First-principles data

## TeSe3 (R-3c)
GGA-PBEsol results
volume: 23.6 Å³ per atom

## cubic Rb2Se, (001)-plane biaxial strain: +1.5%
MS2 results
volume: 44.1 Å³ per atom
experiment: unstrained Rb2Se (Fm-3m): volume 42.97 Å³/atom (diffraction)

## half-Heusler ScNiSb
GGA-PBEsol results
volume: 18.3 Å³ per atom

## GaBP2 (P3m1), (0001)-plane biaxial strain: +3%
PBEsol+D3 results
volume: 16.5 Å³ per atom

## rutile RuO2
r2SCAN+D3(BJ) results
volume: 10.3 Å³ per atom
experiment: volume 10.45 Å³/atom (diffraction)

## hexagonal close-packed La
GGA-PBEsol results
volume: 34.5 Å³ per atom
experiment: La (Fm-3m): volume 37.13 Å³/atom (diffraction)

## zinc-blende GaSb (F-43m), -2% uniaxial strain along [001]
PET-MAD-S 1.6 (machine-learned potential) results
volume: 28.7 Å³ per atom

## B2 IrAl (Pm-3m)
rev-vdW-DF2 results
volume: 13.6 Å³ per atom

## InB3N4 (P-43m), +1.5% biaxial strain in the (001) plane
GGA-PBE results
volume: 8.3 Å³ per atom

## LiBC (P6_3/mmc)
GGA-PBE results
volume: 7.7 Å³ per atom

## YBi2O4Cl (P4/mmm)
revTPSS results
volume: 16.6 Å³ per atom
experiment: volume 16.46 Å³/atom (diffraction)

## CaNi2Ge2 (I4/mmm)
GGA-PBEsol results
volume: 16.1 Å³ per atom

## wurtzite ZnO, (0001)-plane biaxial strain: +1%
AM05 results
volume: 12.0 Å³ per atom
experiment: unstrained ZnO (P63mc): volume 11.90 Å³/atom (298 K, diffraction)

## Al4SbAs3 (P-43m)
GGA-PBEsol results
volume: 24.4 Å³ per atom

## HfNbSi (P3m1)
GGA-PBE results
volume: 19.2 Å³ per atom

## La2SbP (P4/mmm)
PET-OMAD-S (machine-learned potential) results
volume: 30.7 Å³ per atom

## VRuSi (F-43m)
GGA-PBEsol results
volume: 15.1 Å³ per atom

## cubic BaF2, uniaxial strain ε = -1.2% along [001]
PET-OMat-S+D3(BJ) (machine-learned potential) results
volume: 20.2 Å³ per atom
experiment: unstrained BaF2 (Fm-3m): volume 19.86 Å³/atom (diffraction)

## L12 Ni3Ge (Pm-3m), +2.4% uniaxial strain along [111]
r²SCAN results
volume: 11.2 Å³ per atom

## zincblende BP, uniaxial strain ε = -0.5% along [110]
PBEsol+D3(BJ) results
volume: 11.3 Å³ per atom
experiment: unstrained BP (F-43m): volume 11.68 Å³/atom (diffraction)

## argutite (GeO2), (100)-plane biaxial strain: +1.5%
LDA results
volume: 9.5 Å³ per atom
experiment: unstrained GeO2 (P42/mnm): volume 9.26 Å³/atom (diffraction)

## zinc-blende CdS (F-43m)
GGA-PBEsol results
volume: 24.8 Å³ per atom
experiment: volume 24.81 Å³/atom (diffraction)

## fcc Pd, under 8 GPa
GGA-PBEsol results
volume: 14.0 Å³ per atom
experiment: Pd (Fm-3m) at ambient pressure: volume 14.75 Å³/atom (diffraction)

## SrAl2Ge2 (P-3m1)
GGA-PBE results
volume: 23.7 Å³ per atom